When CO<sub>2</sub> (carbon dioxide) [P4<sub>2</sub>/mnm] (pressure: 1 GPa) is calculated with rVV10, the volume per atom is 12.9 Å³/atom. When CO2 (Pa-3) at ambient pressure is measured, the volume is 14.82 Å³/atom (150 K, diffraction).
We ran r²SCAN on La<sub>4</sub>SnSe<sub>3</sub> [I4/mmm] (-0.75% axial strain in the [110] direction) and found that its volume per atom is 30.3 Å³/atom.
When Ti<sub>2</sub>Pt<sub>3</sub>Ni<sub>3</sub> [Pmmm] (-1% axial strain in the [010] direction) is calculated with PBEsol, the volume per atom is 13.1 Å³/atom.
When Ti<sub>6</sub>CSe<sub>2</sub> [C2/m] ((001) biaxial strain, ε = -3.6%) is calculated with SevenNet-l3i5 (machine-learned potential), the volume per atom is 14.9 Å³/atom.
We ran PET-OMat-S (machine-learned potential) on anti-CdCl2-type Cs2O [R-3m] (+1.5% biaxial strain in the (0001) plane) and found that its volume per atom is 37.5 Å³/atom. In experiments on unstrained Cs2O (R-3m), the volume is 33.10 Å³/atom (diffraction).
When C<sub>8</sub>H<sub>12</sub>S<sub>4</sub> [P-1] is calculated with r2SCAN+D3(BJ), the volume per atom is 11.0 Å³/atom.
When SnCd<sub>7</sub>Se<sub>4</sub>Te<sub>4</sub> [Pm] is calculated with r2SCAN+rVV10, the volume per atom is 25.7 Å³/atom.
We ran SevenNet-l3i5 (machine-learned potential) on Zr<sub>5</sub>C<sub>4</sub>O [R-3m] and found that its volume per atom is 13.1 Å³/atom.
When Na<sub>2</sub>YBiTe<sub>4</sub> [P2/m] is calculated with PBEsol, the volume per atom is 31.4 Å³/atom.
When Ge<sub>2</sub>N<sub>2</sub>O [Cmc2<sub>1</sub>] (+1% axial strain in the [010] direction) is calculated with LDA, the volume per atom is 13.4 Å³/atom. Experiment gives unstrained Ge2N2O (Cmc21) a volume of 13.68 Å³/atom (diffraction).
When In<sub>2</sub>SnAs [P6<sub>3</sub>/mmc] is calculated with r²SCAN, the volume per atom is 25.8 Å³/atom.
We ran r2SCAN+rVV10 on C5H5NO3S [P21/c] (at 2 GPa) and found that its volume per atom is 8.7 Å³/atom. Measurements on C5H5NO3S (P21/c) at ambient pressure find a volume of 10.26 Å³/atom (298 K, diffraction).